Simulation summary

Formula & Symmetry & Case & Theory & Result & measured \\
\hline
PrAgAl3 & I4mm & - & BEEF-vdW & magnetic moment per atom 0.47 μB per atom & - \\
Mg$_{3}$BN$_{3}$ (magnesium boron nitride) & P4/mmm, no. 123 & +1.5% [001] uniaxial strain & MS1 & volume per atom 10.8 Å^3/atom & unstrained Mg3BN3 (P63/mmc): volume 12.46 Å³/atom (diffraction) \\